Within PBE0@PBE, rhombohedral GeMgO3 [No. 155] is found to have a calculated direct gap E_g,dir of 5.588 eV. Experiment gives GeMgO3 (Pbca) an optical gap of 5.68 eV (polycrystal, 295 K, diffuse reflectance).
Within r2SCAN+rVV10, tetragonal BiLaOS2 is found to have a lowest optical phonon frequency at Γ (imaginary shown as negative) of -78.78 cm-1.
monoclinic OsSbSe [No. 14] (+2.4% isotropic strain within the (001) plane) was studied in DFT (LDA), where its harmonic mean of the directional hole effective masses equals 0.956 mₑ, its E_strained − E_unstrained equals 23.52 meV per atom and its direction-averaged in-plane stress σ_ip (positive for tension) equals 7.689 GPa.
orthorhombic In2NPSr4 [No. 38] was studied in DFT (LDA) (remark: doubtful: it includes the strain energy of another functional's geometry), where its heat of formation equals -0.77 eV atom⁻¹.